Computed values

Calculations on Al2NP (space group R3m) (biaxially strained by -1.5% in the (0001) plane) with MACE-MPA-0 (machine-learned potential) (remark: without LO-TO splitting) yield an ω_max(Γ) of 633 1/cm.

Calculations on MnZnTe2 (space group P-3m1) with LDA (remark: not the ground state; without LO-TO splitting) yield an ω_max(Γ) of 166 1/cm.

With PBEsol, we obtain for hexagonal-diamond germanium (remark: without LO-TO splitting) an ω_max(Γ) of 289 1/cm. As measured, it has a highest zone-centre phonon of 299 cm⁻¹ (4-layer polytype, powder, Raman).

With PET-MAD-S 1.6 (machine-learned potential), we obtain for WVN (space group Cm) (remark: without LO-TO splitting) an ω_max(Γ) of 680 1/cm.